First-principles data

monoclinic Sc$_{2}$PSe (C2/m, monoclinic) was studied in SG4, where its average volume per atom equals 19 Å³/atom.
Within r2SCAN, tetragonal RbAlF$_{4}$ (P4/mmm, tetragonal) is found to have an average volume per atom of 14 Å³/atom. Experimentally, it has a volume of 14.07 Å³/atom (diffraction).
trigonal Ta$_{4}$Nb$_{2}$C$_{3}$ (P31m, trigonal) was studied in AM05, where its average volume per atom equals 14 Å³/atom.
Ga3P2As (C222) was studied in PET-OMAD-S (machine-learned potential), where its average volume per atom equals 21 Å³/atom.
Within PET-MAD-S 1.6 (machine-learned potential), orthorhombic Ga$_{3}$AlAsSb$_{3}$ (Pmm2, orthorhombic) is found to have an average volume per atom of 27 Å³/atom.
Within MACE-MPA-0 (machine-learned potential), orthorhombic LaYCu$_{2}$Al$_{6}$ (Amm2, orthorhombic) is found to have an average volume per atom of 19 Å³/atom.
Within r2SCAN, tetragonal Zr$_{4}$Ta$_{4}$CuAu$_{3}$ (I4mm, tetragonal) is found to have an average volume per atom of 19 Å³/atom.
Within BEEF-vdW, tetragonal Co$_{2}$NiAl (P4/mmm, tetragonal) (at 12 GPa) is found to have an average volume per atom of 11 Å³/atom.
Within rMS-RPBEl, Mg3Al (Fmmm) is found to have an average volume per atom of 22 Å³/atom.
Within r2SCAN, trigonal Ba$_{3}$SrTa$_{2}$O$_{9}$ (P$\bar{3}$m1, trigonal) (+2% biaxial strain in the (0001) plane) is found to have an average volume per atom of 16 Å³/atom. Experimentally, unstrained Ba3SrTa2O9 (P63/mmc) has a volume of 16.34 Å³/atom (diffraction).
L10 CoPt (P4/mmm, tetragonal) was studied in PBEsol, where its average volume per atom equals 13 Å³/atom. Measurements on CoPt (P4/mmm) find a volume of 13.34 Å³/atom (diffraction).
Within LDA, hexagonal BaNiS$_{3}$ (P6$_{3}$/mmc, hexagonal) is found to have an average volume per atom of 20 Å³/atom.
Within PBEsol, NaGdSe2 (R-3m) is found to have an average volume per atom of 25 Å³/atom.
Within HSE06, cubic In$_{4}$As$_{3}$P (Pm$\bar{3}$m, cubic) is found to have an average volume per atom of 22 Å³/atom.
cubic PdTl$_{2}$F$_{6}$ (Fm$\bar{3}$m, cubic) (-1.5% uniaxial strain along [110]) was studied in LDA, where its average volume per atom equals 15 Å³/atom.
Within PET-OMAD-S (machine-learned potential), orthorhombic Ga$_{5}$As$_{3}$Se$_{3}$ (Pmm2, orthorhombic) is found to have an average volume per atom of 24 Å³/atom.
Within vdW-DF3-opt1, rhombohedral CaAgSeI (R$\bar{3}$m, rhombohedral) is found to have an average volume per atom of 28 Å³/atom.
Within PBEsol, anti-rutile Ti$_{2}$N (+1.5% uniaxial strain along [110]) is found to have an average volume per atom of 12 Å³/atom. When unstrained Ti2N (P42/mnm) is measured, the volume is 12.37 Å³/atom (diffraction).
Within OFR2, orthorhombic PtAuIn (Imma, orthorhombic) is found to have an average volume per atom of 21 Å³/atom.
Within PBEsol, BaGa4Ge3 (P4/mmm) is found to have an average volume per atom of 21 Å³/atom.
Ca3MgO4 (Cmmm) (-1.6% uniaxial strain along [001]) was studied in BEEF-vdW, where its average volume per atom equals 13 Å³/atom.
Within r2SCAN, V4PtZn (P4/mmm) is found to have an average volume per atom of 14 Å³/atom.
orthorhombic AlInSbBi (Pmm2, orthorhombic) (-0.8% biaxial strain in the (010) plane) was studied in PET-OMAD-S+D3(BJ) (machine-learned potential), where its average volume per atom equals 32 Å³/atom.
Within PBEsol, tetragonal PbCdSe$_{2}$ (P$\bar{4}$m2, tetragonal) is found to have an average volume per atom of 33 Å³/atom.